Calculated properties

crystal & symmetry & method & cell volume per atom [Å3/atom] & experiment \\
\hline
Pb3Se2Te & Immm & MACE-MPA-0 (machine-learned potential) & 32.0 & - \\
wurtzite InN & P63mc & DFT (PBEsol) & 15.5 & volume 15.39 Å³/atom (diffraction) \\
Mg2TiSiO6 & R3 & rigid-ion Morse (force field) & 9.6 & - \\
PtSn2SSe5 & Cm & PBE+D3(BJ) & 23.8 & - \\
Zn3Ba3P2TeO14 & P321 & MACE-MPA-0 (machine-learned potential) & 15.0 & volume 14.28 Å³/atom (293 K, diffraction) \\
SnZnCdO4 & Pmma & DFT (PBEsol) & 13.0 & - \\
dibarium nitride & R-3m & DFT (PBEsol) & 33.8 & volume 35.03 Å³/atom (293 K, diffraction) \\
Cu3Pd2 & R-3m & DFT (PBE) & 13.5 & - \\
NbTi2CN2 & P-3m1 & PET-MAD-S 1.6 (machine-learned potential) & 10.2 & - \\
Y4Hf3ZrO14 & R-3m & SevenNet-l3i5 (machine-learned potential) & 13.3 & - \\
hafnium monocarbide & Immm & PET-OMat-S (machine-learned potential) & 12.5 & - \\
Bi3SbTe6 & Pm & rev-vdW-DF2 & 34.4 & - \\